DFT results

At the PET-OMat-S (machine-learned potential) level, SrNiCu4 (P-6m2) (remark: without LO-TO splitting) shows a highest optical phonon frequency at Γ of 249 cm⁻¹.

At the DFT-LDA level, As2S2Se (Immm) (remark: without LO-TO splitting) shows a highest optical phonon frequency at Γ of 264 cm⁻¹.

At the MACE-MPA-0 (machine-learned potential) level, Ba3CdO4 (Cmmm) (remark: without LO-TO splitting) shows a highest optical phonon frequency at Γ of 401 cm⁻¹.

According to EAM (force field), TaAg2Al5 (I4/mmm) (remark: without LO-TO splitting) has a highest optical phonon frequency at Γ of 275 cm⁻¹.

At the SevenNet-l3i5 (machine-learned potential) level, Cr6N (P-31m) (remark: without LO-TO splitting) shows a highest optical phonon frequency at Γ of 482 cm⁻¹.

According to SevenNet-0 (machine-learned potential), Pd4CdAg2 (Immm) (remark: without LO-TO splitting) has a highest optical phonon frequency at Γ of 171 cm⁻¹.

At the DFT (PBEsol) level, ZrNiZnSi2 (I-4m2) (remark: without LO-TO splitting) shows a highest optical phonon frequency at Γ of 532 cm⁻¹.

At the DFT (PBEsol) level, Cr3As2O8 (P-1) (remark: not the ground state; without LO-TO splitting) shows a highest optical phonon frequency at Γ of 805 cm⁻¹.

At the PET-OMat-S (machine-learned potential) level, HfTi2Al2N5 (R-3m) (remark: without LO-TO splitting) shows a highest optical phonon frequency at Γ of 696 cm⁻¹.

According to DFT (PBEsol), TaAs (I41md) (remark: without LO-TO splitting) has a highest optical phonon frequency at Γ of 260 cm⁻¹. In the lab, TaAs (I41md) shows a highest zone-centre phonon of 261 cm⁻¹ (at room temperature, by polarised Raman scattering, on a single crystal).

At the r2SCAN meta-GGA level, Ru2NiSn (P4/mmm) (remark: without LO-TO splitting) shows a highest optical phonon frequency at Γ of 272 cm⁻¹.

At the PET-OMat-S (machine-learned potential) level, LaPdGeN (P4/nmm) (remark: without LO-TO splitting) shows a highest optical phonon frequency at Γ of 598 cm⁻¹.

According to MACE-MPA-0 (machine-learned potential), Y3Pd2Ga7 (R-3m) (remark: without LO-TO splitting) has a highest optical phonon frequency at Γ of 223 cm⁻¹.

At the DFT (PBEsol) level, ThCr2Si2-type BaPd2As2 (at 4.5 gigapascals) (remark: without LO-TO splitting) shows a highest optical phonon frequency at Γ of 198 cm⁻¹.

According to DFT (PBEsol), Cu4NiAl5 (P4/mmm) (remark: without LO-TO splitting) has a highest optical phonon frequency at Γ of 366 cm⁻¹.

According to CHGNet 0.3.0 (machine-learned potential), Ba3SrNi2As2O12 (P-4m2) (remark: without LO-TO splitting) has a highest optical phonon frequency at Γ of 699 cm⁻¹.

At the SevenNet-l3i5 (machine-learned potential) level, NbCoAl (P-62m) (remark: doubtful: it relaxed to a cell whose proportions differ from the given one's by over 8%; without LO-TO splitting) shows a highest optical phonon frequency at Γ of 351 cm⁻¹.

According to PET-OMat-S (machine-learned potential), CoAuCu3In (P3m1) (remark: without LO-TO splitting) has a highest optical phonon frequency at Γ of 206 cm⁻¹.

At the EAM (force field) level, CoNi3Pd4 (R3m) (remark: without LO-TO splitting) shows a highest optical phonon frequency at Γ of 271 cm⁻¹.

At the DFT (PBEsol) level, Sc4Sb2PTe (P4/mmm) (remark: without LO-TO splitting) shows a highest optical phonon frequency at Γ of 259 cm⁻¹.

At the r2SCAN meta-GGA level, CaIn3 (Pm-3m) (remark: without LO-TO splitting) shows a highest optical phonon frequency at Γ of 184 cm⁻¹.

According to MACE-MPA-0 (machine-learned potential), Sc2SnSb (Cmcm) (remark: without LO-TO splitting) has a highest optical phonon frequency at Γ of 223 cm⁻¹.

At the MACE-MPA-0 (machine-learned potential) level, Sc2TiPd (P4/mmm) (remark: without LO-TO splitting) shows a highest optical phonon frequency at Γ of 194 cm⁻¹.

At the SevenNet-0 (machine-learned potential) level, FeCoIn (I4mm) (remark: doubtful: it relaxed to a cell whose proportions differ from the given one's by over 8%; without LO-TO splitting) shows a highest optical phonon frequency at Γ of 235 cm⁻¹.

According to DFT (PBEsol), ZrNbN (P4/nmm) (remark: without LO-TO splitting) has a highest optical phonon frequency at Γ of 550 cm⁻¹.

According to MACE-MPA-0 (machine-learned potential), CoPt3Ti3Al (C222) (remark: without LO-TO splitting) has a highest optical phonon frequency at Γ of 290 cm⁻¹.

According to SevenNet-0+D3(BJ) (machine-learned potential), CdSnO3 (R-3c) (remark: without LO-TO splitting) has a highest optical phonon frequency at Γ of 689 cm⁻¹.

According to DFT (PBEsol), In4GaAs5 (I-4) (remark: without LO-TO splitting) has a highest optical phonon frequency at Γ of 240 cm⁻¹. In the lab, In0.8Ga0.2As (alloy, F-43m) shows a highest zone-centre phonon of 250 cm⁻¹ (far-infrared reflectivity).

At the r2SCAN meta-GGA level, Al3NbO7 (Pnma) (remark: without LO-TO splitting) shows a highest optical phonon frequency at Γ of 1069 cm⁻¹.

At the DFT (PBEsol) level, NbAl8 (I4/mmm) (remark: without LO-TO splitting) shows a highest optical phonon frequency at Γ of 304 cm⁻¹.

At the DFT (PBEsol) level, V2RuNi3 (P4/mmm) (remark: without LO-TO splitting) shows a highest optical phonon frequency at Γ of 275 cm⁻¹.

At the HSE06+D3 level, CO2-III (Cmce) (under biaxial strain of +1.5% in the (010) plane) (remark: without LO-TO splitting) shows a highest optical phonon frequency at Γ of 2450 cm⁻¹. When CO2 (alpha-CO2 (cubic), Pa-3) is measured, the highest zone-centre phonon is 2344 cm⁻¹ (film, 65 K, infrared transmission spectroscopy).